DFT (PBE) gives SnSi3Ge4 (Amm2, no. 38) (under 1 GPa) a lattice constant a of 4.045 angstrom, a b-axis lattice constant of 8.114 angstrom, a c-axis length of 11.47 angstrom, a ρ_calc of 4.355 g/cm³, a mean distance to the closest neighbouring atom of 2.445 angstrom and a minimum distance from Ge to its nearest neighbors of 2.398 angstrom.

In experiments on SnO2 (tetragonal, P42/mnm), the density is 7 g/cm³. DFT (PBEsol) predicts that SnO2 (P6422, no. 181) has a lattice constant a of 5.980 angstrom, a c-axis length of 6.588 angstrom, a ρ_calc of 3.680 g/cm³, a mean distance to the closest neighbouring atom of 1.934 angstrom and a minimum distance from Sn to any other atom of 1.934 angstrom.

DFT (PBEsol) gives Sn2GeSiO8 (Pm) (-1.5% biaxial strain in the (001) plane) a lattice constant a of 4.437 angstrom, a b-axis lattice constant of 2.970 angstrom, a c-axis length of 9.327 angstrom, a ρ_calc of 6.298 g/cm³, a mean distance to the closest neighbouring atom of 1.897 angstrom and a minimum distance from Si to its nearest neighbors of 1.764 angstrom.

DFT (PBE) gives Co3ZnSi5 (P3m1, no. 156) (biaxial ε∥ = +2.4%, (0001) plane) a lattice constant a of 3.878 angstrom, a c-axis length of 9.342 angstrom, a ρ_calc of 5.220 g/cm³, a mean distance to the closest neighbouring atom of 2.318 angstrom, a minimum distance from Zn to its nearest neighbors of 2.402 angstrom and a first-shell Zn bond distance (max.) of 2.781 angstrom.

DFT (PBEsol) gives Cs2YAsSe (P-6m2, no. 187) (+2.4% strain applied along the [11-20] axis) a lattice constant a of 4.673 angstrom, a ρ_calc of 3.972 g/cm³, a mean distance to the closest neighbouring atom of 3.107 angstrom, a minimum distance from As to its nearest neighbors of 2.728 angstrom, a first-shell As bond distance (max.) of 2.733 angstrom and a mean transverse normal strain of -1.281 %.

r2SCAN meta-GGA gives InGa (Aem2, no. 39) a lattice constant a of 9.713 angstrom, a b-axis lattice constant of 4.922 angstrom, a c-axis length of 8.041 angstrom, a ρ_calc of 6.377 g/cm³, a mean distance to the closest neighbouring atom of 2.685 angstrom and a minimum distance from In to its nearest neighbors of 2.813 angstrom.

r2SCAN meta-GGA predicts that MoW2N3 (I4/mmm, no. 139) (under 4 GPa) has a lattice constant a of 2.889 angstrom, a c-axis length of 14.62 angstrom, a ρ_calc of 13.77 g/cm³, a mean distance to the closest neighbouring atom of 2.116 angstrom, a minimum distance from W to its nearest neighbors of 2.152 angstrom and a first-shell W bond distance (max.) of 2.228 angstrom.

DFT (PBE) gives TaNbO5 (Pm, no. 6) (-0.75% strain applied along the [100] axis) a lattice constant a of 3.837 angstrom, a b-axis lattice constant of 3.883 angstrom, a c-axis length of 6.862 angstrom, a ρ_calc of 5.970 g/cm³, a mean distance to the closest neighbouring atom of 1.933 angstrom and a minimum distance from O to its nearest neighbors of 1.877 angstrom.

rev-vdW-DF2 predicts that Ge2SbGaTe5 (P3m1, no. 156) has a lattice constant a of 4.200 angstrom, a c-axis length of 16.66 angstrom, a ρ_calc of 6.359 g/cm³ and a mean distance to the closest neighbouring atom of 2.928 angstrom.

Experiment gives AgF (Fm-3m) a = 4.93 Å (NaCl type) and a density of 7.076 g/cm³ (rock salt (B1)). DFT-LDA gives NaCl-type AgF a lattice constant a of 4.784 angstrom, a ρ_calc of 7.698 g/cm³ and a mean distance to the closest neighbouring atom of 2.392 angstrom.

In the lab, LuNi4Sn (F-43m) shows a = 6.981 Å (diffraction). DFT (PBE) gives LuNi4Sn (F-43m, no. 216) a lattice constant a of 7.005 angstrom, a ρ_calc of 10.21 g/cm³, a mean distance to the closest neighbouring atom of 2.617 angstrom, a minimum distance from Ni to its nearest neighbors of 2.473 angstrom and a first-shell Ni bond distance (max.) of 2.480 angstrom.

DFT (PBE) gives YScIn2N4 (Fmmm) a lattice constant a of 6.664 angstrom, a b-axis lattice constant of 9.543 angstrom, a c-axis length of 13.22 angstrom, a ρ_calc of 6.629 g/cm³, a mean distance to the closest neighbouring atom of 2.321 angstrom and a minimum distance from N to its nearest neighbors of 2.282 angstrom.